Calculated properties

GaGe₃ in Fm3̄m by PET-OMat-S (machine-learned potential) -> volume 19.3 Å^3/atom
FeLiP in P4/nmm, uniaxial [110] strain of +3% by GGA-PBEsol -> volume 13.3 Å^3/atom
ordered Ba₀.₅Sr₀.₅RuO₃ in P4/mmm, uniaxial [110] strain of -2% by GGA-PBE -> volume 12.7 Å^3/atom
cobalt monoselenide in P6₃/mmc by optB88-vdW -> volume 14.7 Å^3/atom [lab value: volume 15.12 Å³/atom (diffraction)]
Zr₂PbBaO₆ in P4/mmm by r²SCAN -> volume 14.6 Å^3/atom
CdZnSSe in P3m1 by PET-OMat-S (machine-learned potential) -> volume 24.9 Å^3/atom
YScAlN3 in Imm2, -1% biaxial strain in the (010) plane by PET-OMat-S (machine-learned potential) -> volume 11.6 Å^3/atom
gadolinium orthovanadate in I4₁/amd, -1% isotropic strain within the (001) plane by SevenNet-0 (machine-learned potential) -> volume 14.1 Å^3/atom [lab value: unstrained GdVO4 (I41/amd): volume 13.86 Å³/atom (293 K, diffraction)]
K₂H₂OS in Pm by GGA-PBEsol -> volume 19.1 Å^3/atom
pyrochlore Mn₂Y₂O₇, -1% isotropic strain within the (110) plane by GGA-PBEsol -> volume 10.7 Å^3/atom [lab value: unstrained Mn2Y2O7 (Fd-3m): volume 11.03 Å³/atom (diffraction)]
TiAl in P-6m2, -3% biaxial strain in the (0001) plane by GGA-PBEsol -> volume 15.5 Å^3/atom
Zr₃Hf₄N₇ in R3̄m, uniaxial [0001] strain of -1% by MACE-MPA-0 (machine-learned potential) -> volume 11.9 Å^3/atom
Sb₂TaReO₈ in I4̄ by SevenNet-l3i5 (machine-learned potential) -> volume 13.0 Å^3/atom
GePb₂C₂ in R3m by rVV10 -> volume 22.5 Å^3/atom
ordered GaP₀.₂As₀.₈ in I4̄ by GGA-PBE -> volume 23.1 Å^3/atom
NiCoSi₄ in R3̄m by GGA-PBE -> volume 13.0 Å^3/atom
ordered TiPtS₀.₅Se₃.₅ in P3m1 by PBE+D3(BJ) -> volume 20.4 Å^3/atom
PbGe₂SiO₈ in C2, uniaxial [100] strain of +1% by GGA-PBE -> volume 16.4 Å^3/atom
PdCoFe₂ in Cmmm by GGA-PBEsol -> volume 12.1 Å^3/atom
SnReS2Se2 in P3m1 by rev-vdW-DF2 -> volume 22.0 Å^3/atom
AlBP₂ in Pmm2 by rev-vdW-DF2 -> volume 19.1 Å^3/atom
ordered Ta₀.₅Nb₀.₅ZrSi₂ in Pmmm by PET-MAD-S 1.6 (machine-learned potential) -> volume 16.9 Å^3/atom
MgBi2O5 in Cmcm, at 3 GPa by GGA-PBE (remark: doubtful: the cell isn't fully relaxed) -> volume 16.0 Å^3/atom
CuVBr₂F in P2/m by DFT-LDA -> volume 18.8 Å^3/atom